Computed values

- manganese nickel gold nitride (Mn2Ni4Au2N) (I4/mmm, no. 139): LDA (remark: not the ground state) theoretical band-gap energy 0.00 eV
- yttrium aluminum silicide (Y2Al3Si2) (C2/m, no. 12): HISS theoretical band-gap energy 0.00 eV
- LiAuC2 (P-6m2): HSE06 theoretical band-gap energy 1.91 eV
- Mg5Ga2 intermetallic (C2/c, no. 15), (001) surface, thickness t = 11.3 Å: PBEsol theoretical band-gap energy 0.00 eV
- La2PdNiSb2 (P-6m2), (11-20) surface, 9.0 Å film: PBEsol theoretical band-gap energy 0.23 eV
- Ir2Rh intermetallic (I4/mmm, no. 139): vdW-DF3-opt2 theoretical band-gap energy 0.00 eV
- HRhS2 (Pmn21, no. 31): TM theoretical band-gap energy 0.54 eV
- calcium palladium silver silicide (CaPdAgSi2) (I-4m2, no. 119): HSEsol theoretical band-gap energy 0.00 eV
- SiTe (Cmc21): rVV10 theoretical band-gap energy 0.16 eV; vs measured: SiTe (amorphous): optical gap = 1.24 eV (mobility edge to mobility edge transition, pump-probe reflectivity)
- yttrium nickel antimonide (YNi4Sb2) (P42/mnm, no. 136), (100) surface, thickness t = 3.7 Å: PBEsol+DMFT theoretical band-gap energy 0.00 eV
- cesium platinum hydride (Cs2PtH4) (P42/mnm, no. 136), (100) surface, thickness t = 12.2 Å: HSE06 theoretical band-gap energy 3.96 eV
- scandium aluminum nitride (ScAl3N4) (P-43m, no. 215): r²SCAN0 theoretical band-gap energy 5.53 eV
- Ti2CrCo (P4/mmm), (110) surface, 4.2 Å film: LDA theoretical band-gap energy 0.00 eV
- Ba3Ag2Sn2 intermetallic (C2/m, no. 12), (001) surface, thickness t = 7.8 Å: LDA theoretical band-gap energy 0.00 eV
- tetragonal YNbO4: r2SCAN theoretical band-gap energy 4.36 eV; vs measured: YNbO4 (C2/c): optical gap = 4.4 eV (at an unstated temperature, from Tauc plots of transmittance, on a single crystal)
- Ti8AlSb2 (C2/m), (100) surface, 13.3 Å film: HISS theoretical band-gap energy 0.00 eV
- UB2C(001) (Pmma, no. 51), thickness t = 8.1 Å: HSE06 theoretical band-gap energy 0.00 eV; vs measured: bulk UB2C (β, rhombohedral, R-3m): band gap = 0 eV (a metal, no gap)
- Sc3RuRh2Ga3 (P-62m), (10-10) surface, 12.6 Å film: r²SCAN+SOC theoretical band-gap energy 0.00 eV
- La4RhPd intermetallic (P4/mcc, no. 124), (101) surface, thickness t = 7.1 Å: r²SCAN+SOC theoretical band-gap energy 0.00 eV
- lead tin sulfide (Pb3SnS4) (C2/m, no. 12): SCAN+rVV10 theoretical band-gap energy 0.31 eV
- Ba3SiGe2O9 (R-3m): GW (G₀W₀@r²SCAN) theoretical band-gap energy 4.08 eV
- CaSc4Pd5 intermetallic, (110) thin film, film thickness ~9 Å, plane indexed on the ordered lattice: HSE12s theoretical band-gap energy 0.00 eV
- InAlTe3 (P21/c), (010) surface, 12.2 Å film: HSE12+SOC theoretical band-gap energy 1.64 eV
- cesium lanthanum lead fluoride (CsLaPbF6) (P321, no. 150): HSE06 theoretical band-gap energy 6.27 eV
- PdGa3 intermetallic, (100) thin film, ~8 Å thick, outermost Ga replaced by Cd: SCAN+rVV10 theoretical band-gap energy 0.00 eV
- indium gallium aluminum phosphide (InGaAlP3) (Cmc21, no. 36), (110) surface, thickness t = 7.7 Å: PBEsol theoretical band-gap energy 1.74 eV
- SnGeO3 (P21/c), sheet, 1 layer: HSE06 theoretical band-gap energy 3.39 eV
- CuHg2AlTe3Se (Pc): HSE06 theoretical band-gap energy 0.94 eV
- K2HgTe2 (C2/m): HISS theoretical band-gap energy 2.56 eV
- Ba2AlSiP (P21/m, no. 11): r2SCAN theoretical band-gap energy 0.37 eV
- Al4As3P (Pm-3m, no. 221): LDA theoretical band-gap energy 0.00 eV
- magnesium aluminum boride (MgAl2B6), (10-10) thin film, ~14 Å slab cut parallel to {11-20} of the hexagonal parent structure, with In occupying the outermost Al sites: PBEsol theoretical band-gap energy 0.00 eV